DFT results

Q: What does PBEsol give for FePdNi in Imm2?
A: The net magnetic moment is 1.2 μB/atom.

Task: estimate the WC result for a sheet of MnI2 in P-3m1 (3 layers) (remark: not the ground state).
Answer: net magnetic moment 1.7 μB/atom

Task: estimate the PBEsol result for B27 FeB(001) surface (film thickness 8.0 Å).
Answer: net magnetic moment 0.9 μB/atom

Task: estimate the PBEsol result for MgMn₆Ge₆ in P6/mmm.
Answer: net magnetic moment 0.9 μB/atom
As measured, MgMn6Ge6 (P6/mmm) has a saturation moment per atom of 0.9385 μB (polycrystal, in a saturating field, 5 K, magnetisation at 9 T).

Q: What does WC give for Co3AlFe2 in P-3m1?
A: The net magnetic moment is 1.6 μB/atom.

Q: What does PBE give for NiCu(110) surface in Pm3̄m (film thickness 10.0 Å)?
A: The net magnetic moment is 0.1 μB/atom.

Q: What does PBEsol give for CoCuAl(110) surface in F4̄3m (film thickness 9.8 Å) (remark: doubtful: the cells may differ in a second way, such as a distortion that only some of them made, so their differences needn't come from the stated change)?
A: The net magnetic moment is 0.3 μB/atom.

Task: estimate the PW91 result for Mo₂Fe in Fmmm.
Answer: net magnetic moment 0.7 μB/atom

Q: What does rev-vdW-DF2 give for FeBr3 in R-3?
A: The net magnetic moment is 1.2 μB/atom.

Q: What does r2SCAN+rVV10 give for LaFeSi(100) surface in P4/nmm (film thickness 6.1 Å)?
A: The net magnetic moment is 0.5 μB/atom.

Q: What does LDA give for Mn₃Co₃AsP₂ in P6̄2m?
A: The net magnetic moment is 1.0 μB/atom.

Task: estimate the PBEsol result for LiNbO3-type MnSnO₃ (remark: not the ground state).
Answer: net magnetic moment 1.0 μB/atom

Task: estimate the PBE result for Fe₂Co₅(100) surface in C2/m (film thickness 7.9 Å).
Answer: net magnetic moment 2.0 μB/atom

Task: estimate the PBE result for CoCu in P-6m2.
Answer: net magnetic moment 0.8 μB/atom

Task: estimate the r2SCAN result for Mn2CoNiP2 in P21/m.
Answer: net magnetic moment 0.9 μB/atom

Task: estimate the PBEsol result for MnFePtCo(110) surface in P4mm (film thickness 4.0 Å).
Answer: net magnetic moment 2.2 μB/atom

Task: estimate the HSEsol result for a two-dimensional crystal of CrOCl in Pmmn (layer count 3).
Answer: net magnetic moment 1.0 μB/atom

Q: What does PBEsol give for Mn₂CoO₃ in Immm?
A: The net magnetic moment is 1.9 μB/atom.

Q: What does PBE give for the (110) surface of CoNiSi2 in Pmm2 (8.7 Å film)?
A: The net magnetic moment is 0.0 μB/atom.

Task: estimate the LDA result for hcp Co(0001) surface (film thickness 7.9 Å).
Answer: net magnetic moment 1.6 μB/atom

Q: What does PBEsol give for the (100) surface of PtNi6 in C2/m (15.0 Å film)?
A: The net magnetic moment is 0.6 μB/atom.

Q: What does BLYP give for Fe₂CoNi in P4/mmm?
A: The net magnetic moment is 1.9 μB/atom.

Task: estimate the r2SCAN result for the (110) surface of half-Heusler NiMnSb in F-43m (6.2 Å film).
Answer: net magnetic moment 1.3 μB/atom

Task: estimate the r2SCAN result for MnPdGe in P6̄2m.
Answer: net magnetic moment 1.2 μB/atom
In experiments on it, the net moment is 1.17 μB/atom (at 6 K).

Task: estimate the PBEsol result for CaCoNiP₂(100) surface in I4̄m2 (film thickness 5.7 Å).
Answer: net magnetic moment 0.0 μB/atom

Q: What does LDA give for FeCo₂Ni(110) surface in P4/mmm (film thickness 5.2 Å)?
A: The net magnetic moment is 1.7 μB/atom.

Q: What does PBE give for a (001)-cut slab of MnP (roughly 9 Å in thickness, outermost P sites occupied by B)?
A: The net magnetic moment is 0.7 μB/atom.

Task: estimate the LDA result for Mn₂ZnS₃ in Immm (remark: not the ground state).
Answer: net magnetic moment 1.5 μB/atom

Task: estimate the WC result for RhCoAl₂(110) surface in P4/mmm (film thickness 6.2 Å).
Answer: net magnetic moment 0.1 μB/atom

Task: estimate the PBE result for Fe₃HgC in Pm3̄m.
Answer: net magnetic moment 1.3 μB/atom

Q: What does r2SCAN give for MnFeSb in P6̄2m?
A: The net magnetic moment is 1.9 μB/atom.

Q: What does PBEsol give for TiCrCN(112̄0) surface in R3m (film thickness 7.4 Å) (remark: not the ground state)?
A: The net magnetic moment is 0.2 μB/atom.